Calculated properties

gold bromide (AuBr) (Cmme, #67) by rev-vdW-DF2 → average volume per atom 28.0 Å^3/atom [measured: AuBr (I41/amd): volume = 27.85 Å³/atom (diffraction)]
yttrium chromium nitride (Y2CrN) (R-3m, #166), (0001) plane strained biaxially by -1.5% by DFT (r2SCAN) → average volume per atom 20.0 Å^3/atom